Calculated properties

Formula	Space group	Case	Method	Remark	Result	lab value
Sc3Cu4Si2	P-62m	-	r2SCAN	-	resistivity at 300 K 20.7 μΩ cm	-
Li2GeF6	P-31m	-	r2SCAN	without LO-TO splitting	top optical phonon 619 cm⁻¹	-
Zr2Au	C2/m	-	r2SCAN	-	volume 21.0 Å³ per atom	Zr2Au (I4/mmm): volume = 20.52 Å³/atom (diffraction)
Cu2GaBS4	I-4	+4.5% [100] uniaxial strain	rev-vdW-DF2	-	volume 16.6 Å³ per atom	-
ordered GeS0.5Se0.25Te0.25	Cm	pressure: 0.5 GPa	PBEsol	without LO-TO splitting	top optical phonon 257 cm⁻¹	-
In3PSb2	I-4m2	-	PBEsol	-	energy of formation -0.08 eV per atom	-
Li2Ni3Si	R-3m	-	LDA	-	density of states within about 0.2 eV of the Fermi level 0.443 states/eV per atom	-
Ta3Ru4Al	Cmmm	-	LAK	doubtful: it includes the strain energy of another functional's geometry	energy of formation -0.59 eV per atom	-